{"compound": "MgCdZnO3(100) surface", "space_group": "Imm2, #44", "system": "t_film = 6.7 Å", "method": "DFT (PBEsol)", "E_vac − E_CBM [eV]": 4.48}
{"compound": "rock-salt LaSe", "space_group": "Fm-3m", "system": "(001) surface, 18.3 Å film", "method": "DFT (PBE)", "WF [eV]": 2.45}
{"compound": "Mo3C2P", "space_group": "R32, #155", "system": "V_Mo^0, 24-atom supercell, elemental reference states", "method": "DFT (PBEsol)", "remark": "doubtful: it includes the strain energy of another functional's geometry", "energy of formation [eV]": 4.49}
{"compound": "ordered ZnSi0.75Ge0.25N2", "space_group": "P1, #1", "method": "PET-MAD-S 1.6 (machine-learned potential)", "ΔHf [eV atom⁻¹]": -0.84}
{"compound": "ordered Lu2Mg0.5Hg0.5S4", "space_group": "F-43m, #216", "method": "HSEsol", "remark": "doubtful: it includes the strain energy of another functional's geometry", "ΔE_mix vs. Fd-3m Lu2HgS4 and Fd-3m Lu2MgS4 [meV/atom]": 0.404}
{"compound": "2H-carborundum", "system": "Ga_Si, on 1 of 18 sublattice sites", "method": "r2SCAN meta-GGA", "remark": "doubtful", "net spin magnetisation per cell [Bohr magnetons]": 0.331, "largest single-site spin moment (m_max) [Bohr magnetons]": 0.031}
{"compound": "SeS5", "space_group": "C2, #5", "method": "optB88-vdW", "ΔE_mix vs. P3121 Se and P3121 S [meV/atom]": 13.24}
{"compound": "ordered W0.5Mo0.5O3", "space_group": "Pmn21, #31", "system": "two-dimensional (2D) nanosheet, layer count 1", "method": "r2SCAN+rVV10", "remark": "doubtful", "E_vac − E_CBM [eV]": 7.12}
{"compound": "VCo3N", "space_group": "Pm-3m, #221", "method": "MACE-MPA-0 (machine-learned potential)", "V/N [Å³/atom]": 10.3}
{"compound": "TaNbSe2Te2", "space_group": "P-6m2", "method": "DFT (PBE)", "remark": "doubtful", "D(E) averaged from about 0.4 eV below to about 0.4 eV above EF [states/eV per atom]": 0.788}
{"compound": "WZ aluminium arsenide", "method": "DFT (PBEsol)", "remark": "doubtful", "V/N [Å³/atom]": 23.0, "expt.": "AlAs (F-43m): volume = 22.67 Å³/atom (diffraction)"}
{"compound": "SnP3 (tin triphosphide)", "space_group": "R-3m, #166", "system": "P_i^0, in the phosphorus-rich limit, using a cell of 32 atoms", "method": "r2SCAN meta-GGA", "remark": "doubtful: it includes the strain energy of another functional's geometry", "energy of formation [eV]": 2.04}
{"compound": "CsLaNF", "space_group": "R3m", "system": "(11-20) surface, 3.9 Å film", "method": "DFT (PBE)", "mean nearest-neighbour (NN) spacing [angstrom]": 2.430, "height difference between the highest and lowest nuclei in the film [angstrom]": 2.571, "minimum nearest-neighbour distance [angstrom]": 2.152}
{"compound": "WTeO6(10-10) surface", "space_group": "R-3, #148", "system": "t_film = 4.4 Å", "method": "DFT (PBE)", "remark": "doubtful: it includes the strain energy of another functional's geometry", "surface energy γ [J m⁻²]": 0.49}
{"compound": "RuO2", "space_group": "P42/mnm", "system": "F substituting for O, 12.5% F", "method": "DFT (PBEsol)", "D(E) averaged from about 0.4 eV below to about 0.4 eV above EF [states/eV per atom]": 0.567}
{"compound": "ZrTaS2Se2", "space_group": "Pm, #6", "method": "DFT-LDA", "calculated E_gap [eV]": 0.00}